First-principles data

compound; space group; functional; mean atomic volume [Å^3/atom]; experiment
PbPdUO6; P-31c; DFT-r2SCAN; 15.1; -
Y2MnCrO6; P21/c; r2SCAN+U; 11.1; -
Sr4PdIr2O9; P1; DFT-r2SCAN; 13.9; -
La2AgGaTe5; Cmc21; r2SCAN+rVV10; 30.3; -
Sr3PtAg; P21/c; DFT-r2SCAN; 33.8; -
YScNi2Al; Imm2; DFT-r2SCAN; 17.4; -
LaRh2Al2; I4/mmm; DFT-r2SCAN; 18.8; -
Ra2MgNpO6; Fm-3m; DFT-r2SCAN; 15.2; -
ScNi2RuB; P4/mmm; DFT-r2SCAN; 12.2; -
C7H6N2S; P21/m; r2SCAN+rVV10; 10.3; volume 10.90 Å³/atom (294 K, diffraction)
La7Pt2Te2; Imm2; DFT-r2SCAN; 32.2; -
PuS2O9; P-1; DFT-r2SCAN; 14.1; -
Fr2ThSe3; C2/m; r2SCAN+rVV10; 38.8; -
ZrTi2Te; Cmcm; DFT-r2SCAN; 19.9; -
LaRh6SiSb3; P-6m2; DFT-r2SCAN; 17.4; -
SrAgSn3; Cmcm; DFT-r2SCAN; 28.3; -